HSE06 hybrid DFT predicts that LaLiTe2 (space group R-3m) has a volume of 31.5 Å³/atom.
DFT (PBEsol) gives Al2As5In3 (space group R3m) (uniaxial strain ε = +3% along [0001]) a volume of 26.4 Å³/atom.
PET-MAD-S 1.6 (machine-learned potential) predicts that PbPd5 (space group C2/m) has a volume of 16.2 Å³/atom.
MS2 gives ClLiO4 (space group I-42m) a volume of 11.8 Å³/atom. Experiment gives ClLiO4 (Pnma) a volume of 11.91 Å³/atom (173 K, diffraction).
r2SCAN meta-GGA predicts that GeHf2 (space group I4/mcm) has a volume of 19.2 Å³/atom.
r2SCAN+rVV10 predicts that WGe2 (space group I4/mmm) (-1% biaxial strain in the (001) plane) has a volume of 14.7 Å³/atom.
DFT-LDA gives SbRh3 (space group Pm-3m) (+2.4% biaxial strain in the (001) plane) a volume of 15.1 Å³/atom.
r2SCAN+SOC predicts that BaISe (space group C2/m) has a volume of 39.8 Å³/atom.
PET-OMat-S+D3(BJ) (machine-learned potential) gives Cd4HgSe6Zn (space group P1) a volume of 27.7 Å³/atom.
PET-OMat-S+D3(BJ) (machine-learned potential) predicts that N6TiZn3Zr2 (space group P31m) has a volume of 11.7 Å³/atom.
DFT (PBEsol) gives Se2Sr3Te (space group P-3m1) a volume of 31.7 Å³/atom.
optB86b-vdW predicts that Be2SnSiP4 (space group I-4) (+3% biaxial strain in the (001) plane) has a volume of 18.9 Å³/atom.
PET-OMat-S (machine-learned potential) gives Pd2PtSc (space group P4/mmm) a volume of 16.1 Å³/atom.
DFT (PBEsol) gives AlCo4GaSn2 (space group Pmmm) a volume of 13.2 Å³/atom.
DFT-LDA predicts that Cd5S3Se2 (space group I-4m2) has a volume of 24.9 Å³/atom.
HISS predicts that Si6GeCSn4 (space group C2) (+1.2% biaxial strain in the (001) plane) has a volume of 22.6 Å³/atom.
DFT (PBEsol) predicts that Au6PdZn (space group I4/mmm) has a volume of 16.3 Å³/atom.
OFR2 gives CuZn2 (space group P4/nmm) a volume of 12.9 Å³/atom.
r2SCAN meta-GGA predicts that BaCuZn3 (space group I4mm) has a volume of 21.0 Å³/atom.
r2SCAN meta-GGA predicts that hexagonal yttrium(III) oxide (space group P-3m1) (uniaxial strain ε = +1.5% along [1-100]) has a volume of 13.6 Å³/atom. In experiments on unstrained Y2O3 (Ia-3), the volume is 14.91 Å³/atom (diffraction).
HSEsol gives HfZr3Al4 (space group Cm) a volume of 19.0 Å³/atom.
r2SCAN meta-GGA predicts that BaBiO6SnTa (space group Cm) has a volume of 16.2 Å³/atom.
PET-MAD-S 1.6 (machine-learned potential) predicts that AsClF4Fr2O (space group I4mm) has a volume of 22.5 Å³/atom.
DFT (PBEsol) predicts that GeMo3SnW3 (space group R3) has a volume of 15.7 Å³/atom.
DFT-LDA gives Cd5MgS2Te4 (space group P3m1) (P = 3 GPa) a volume of 27.8 Å³/atom.
rVV10 predicts that AgC2Se2O6F6 (space group P-1) has a volume of 15.2 Å³/atom.
PET-OMat-S (machine-learned potential) predicts that Ga3PtTa2 (space group R-3m) has a volume of 15.8 Å³/atom.
r2SCAN-L gives AsSbSc2 (space group R-3m) a volume of 22.8 Å³/atom.
rev-vdW-DF2 predicts that Hf2PtSe4Te2 (space group P3m1) has a volume of 26.0 Å³/atom.
PET-OMAD-S (machine-learned potential) predicts that AlIn3Sb4 (space group R3m) has a volume of 33.1 Å³/atom.
r2SCAN meta-GGA gives N3YZr2 (space group I4/mmm) ((001)-plane biaxial strain: +0.5%) a volume of 12.9 Å³/atom.
MACE-MPA-0 (machine-learned potential) gives Hf2Nb5VS12 (space group P1) a volume of 21.1 Å³/atom.